Simulation summary

NiPd, (110) film, about 8 Å thick ({100} on the underlying cubic axes), with Co for the outermost Ni by PBE → vacuum work function 4.6 eV
WMo in Cmmm, (010) face, d_slab = 11.2 Å by PBE → mean nearest-neighbour distance 2.687 Å, film thickness measured between the outermost atomic centers 8.809 Å, minimum nearest-neighbour distance 2.671 Å
rock-salt BaO in Fm-3m, (110) surface, 7.9 Å film by PBE → surface energy 0.6 J/m2
AlInO3 in P63/mmc, (10-10) surface, 5.6 Å film by r2SCAN → CBM depth below vacuum 4.1 eV
SrRuO3 in Cmcm, N substituting for O (5-fold site), 16.7% N by PBE → mean density of states in a window of roughly ±0.4 eV centred on E_F 0.593 states/eV per atom
Ga₂SeS in R3m, two-dimensional structure, 2-layer-thick film by HSE06@PBE → calculated band gap 2.5 eV
MgAl2O4 spinel in Fd-3m by PBE → low-frequency dielectric constant 9; vs experiment: static permittivity 8.2
Na₂FeCdAs₂ in P4̄m2 by SevenNet-0 (machine-learned potential) → E_form -0.2 eV per atom
ST12 germanium by r2SCAN → calculated band gap 0.6 eV
ZrMo₃Te₈ in Pm by optB88-vdW → mean density of states in a window of roughly ±0.4 eV centred on E_F 0.541 states/eV per atom
Na₂BrCl in P4/mmm, neutral Liᵢ defect, 32-atom host supercell by LAK → calculated max. energy gap near E_F 5.476 eV, calculated E_LUMO − E_HOMO 0.000 eV
Fe2AsI in P4mm, sheet, 1 layer by rev-vdW-DF2 (remark: doubtful) → vacuum work function 5.4 eV
RuCuAl2 in P4/mmm, (110) surface, 10.7 Å film by PBEsol+SOC (remark: doubtful) → electronic DOS g(E_F) 0.361 states/eV per atom
WSiC₂ in P3m1 by PBEsol → mean density of states in a window of roughly ±0.2 eV centred on E_F 0.265 states/eV per atom, ⟨v_F⟩ 4.645 10⁵ m/s
Ge2SSe in P21/m, sheet, 1 layer by rev-vdW-DF2 → VBM depth below vacuum 4.8 eV; vs experiment: Ge2SSe (alloy, Pnma): ionisation energy 5.6 eV (XPS)
PtS2, sheet by PBE → CBM depth below vacuum 4.6 eV
Sn₃ZnO₄ in Pmm2 by r2SCAN+D3(BJ) → a-axis length 3.790 Å, b 7.615 Å, lattice parameter c 4.714 Å, density ρ 5.926 g/cm^3, mean nearest-neighbour distance 2.101 Å, mean layer spacing 4.714 Å
Ba₆N₂SbBi in P6̄m2, O(N) defect, sublattice concentration 1/6 by PBE → a-axis length 7.671 Å
iridium oxide in P4₂/mnm, (100) face, d_slab = 11.4 Å by PBE → mean density of states in a window of roughly ±0.2 eV centred on E_F 0.830 states/eV per atom
Ba₂SrTi₃O₉ in Amm2, Cs(Ba) defect (site 1 of 2), sublattice concentration 1/4 by PBEsol (remark: doubtful) → ΔE_sub 5.3 eV
CdIn in P4/nmm, (110) face, d_slab = 8.9 Å by LDA (VWN) (remark: doubtful: it includes the strain energy of another functional's geometry) → surface energy 0.6 J/m2
fluorite-type nickel disilicide, (111) face, d_slab = 15.7 Å by WC (remark: doubtful: it includes the strain energy of another functional's geometry) → surface energy 1.2 J/m2
Ti₃CN₂ in P3̄m1 by PET-MAD-S 1.6 (machine-learned potential) → arithmetic mean of the Voigt and Reuss shear moduli 165.9 GPa, E_VRH 408.2 GPa, elastic stiffness constant C11 466.3 GPa, elastic stiffness constant C12 139.7 GPa, elastic stiffness constant C13 155.3 GPa, elastic stiffness constant C33 433.4 GPa
Zn₄PbGe₃O₈, two-dimensional structure by MACE-MPA-0 (machine-learned potential) (remark: doubtful: the cell and its end members may not have kept one structure) → E_mix (reference: ZnPbO₂ and ZnGeO₂ sheets of the same type) -24.77 meV per atom